With DFT (r2SCAN), we obtain for phi-AgIn2 (I4/mcm) (+1% biaxial strain in the (001) plane) a phonon contribution to the basal-plane electrical resistivity at 300 K of 13.98 μΩ-cm, an e-ph resistivity at 300 K (I ∥ c) of 14.72 μΩ-cm, an electron-phonon coupling constant λ of 0.854 and an electron mean free path λ (300 K) of 7.319 nm.
Calculations on rock-salt KF (under 5 GPa pressure) with PET-OMAD-S (machine-learned potential) yield a longitudinal sound speed in the polycrystalline material of 5.458 km/s, a polycrystalline shear wave velocity of 2.765 km/s and an elastic-constant Debye temperature T_D of 361.5 K. Measurements on KF (Fm-3m) at ambient pressure find a transverse speed of sound of 2.59 km/s (at 298 K). Measurements on KF (rock salt, Fm-3m) at ambient pressure find a longitudinal speed of sound of 4.651 km/s (298 K, Hill average of single-crystal constants, ultrasonic pulse). Measurements on KF (rocksalt, Fm-3m) at ambient pressure find a Debye temperature of 333 K (calorimetric, low-temperature limit).
With DFT (PBEsol), we obtain for CaZnSbF (P4/nmm) (remark: doubtful) a Hill Young's modulus E_H of 40.73 GPa, a Poisson's ratio from the Hill-averaged bulk and shear moduli of 0.380, a polycrystalline shear wave velocity of 1.671 km/s and an elastic-constant Debye temperature T_D of 209.2 K.
Calculations on cubic PbF2 with DFT-LDA yield a volume per atom of 16 Å³ per atom. As measured, it has a volume of 17.46 Å³/atom (diffraction).
Calculations on zinc-blende HgSe (F-43m) (under 2 GPa pressure) with DFT (PBEsol) (remark: without LO-TO splitting) yield a highest Γ-point phonon frequency of 136 1/cm. Measurements on HgSe (F-43m) at ambient pressure find a highest zone-centre phonon of 132 cm⁻¹ (far-infrared reflectivity).
With PBEsol+D3(BJ), we obtain for GaBP2 (P3m1) (remark: without LO-TO splitting) a highest Γ-point phonon frequency of 720 1/cm.
With hybrid DFT (HSE06), we obtain for the hafnium oxide HfO2 (I41/amd) (constrained to the TiO2 lattice) a calculated E_g of 6.1 eV. In the lab, unstrained HfO2 (phase not stated) shows a band gap of 5.8 eV (approximate).
With DFT (r2SCAN), we obtain for intermetallic Pd2CuAu (P3m1) a volume per atom of 15 Å³ per atom.
Calculations on AlH3 (R-3c) (at 10 GPa) with PBE0 yield a calculated lowest direct band-gap energy E_dir of 5.547 eV. In experiments on AlH3 (R-3c) at ambient pressure, the optical gap is 3.72 eV (powder, UV-vis diffuse reflectance absorption edge).
With DFT (PBEsol), we obtain for delafossite CuAlO2 (R-3m) (-0.5% biaxial strain in the (0001) plane) a volume per atom of 10 Å³ per atom. As measured, unstrained CuAlO2 (R-3m) has a volume of 10.04 Å³/atom (diffraction).
With DFT (PBEsol), we obtain for the gallium indium phosphide Ga2InP3 (I-4m2) a lowest optical phonon frequency at Γ (imaginary shown as negative) of 71.68 1/cm, an average κ_L at 300 K of 45.27 W m⁻¹ K⁻¹, a κ_lat ⊥ c at 300 K of 51.64 W m⁻¹ K⁻¹ and a κ_l,avg (300 K, no isotope scattering) of 47.28 W m⁻¹ K⁻¹.
With SevenNet-l3i5 (machine-learned potential), we obtain for delta-AuSn a volume per atom of 24 Å³ per atom. Experiment gives it a volume of 22.35 Å³/atom (diffraction).